Calculated properties

## Sm3GaS6 [Cmc2_1]
r²SCAN results
cell volume per atom: 24 Å³ per atom

## Na12Hg [Im-3]
r²SCAN results
cell volume per atom: 35 Å³ per atom

## SrCu2O2 [I4_1/amd]
PBE0 results
cell volume per atom: 15 Å³ per atom

## ScNbGe [P4/nmm]
r²SCAN results
cell volume per atom: 19 Å³ per atom

## Cu3O2(BO3) [P2_1/c]
r2SCAN+U results
cell volume per atom: 10 Å³ per atom

## NaCaTa2O6 [R32]
r²SCAN results
cell volume per atom: 12 Å³ per atom

## CuAlTeSe [Cc]
HSEsol results
cell volume per atom: 24 Å³ per atom

## spinel ZnMn2O4
r²SCAN results
cell volume per atom: 11 Å³ per atom
experiment: volume = 10.80 Å³/atom (diffraction)